compound  space group  theory  result  experiment
Sn4SbP2  R-3m  SevenNet-0 (machine-learned potential)  single-crystal elastic constant C44 30.50 GPa; ν_VRH 0.293; v_L (polycrystal) 3.172 km/s; transverse elastic wave velocity in the polycrystal 1.716 km/s; Debye temperature Θ_D from the average sound velocity 193.8 K  -
D022 VPt3  No. 139  MEAM (force field)  mean atomic volume 14.5 Å3/atom  volume = 14.36 Å³/atom (diffraction)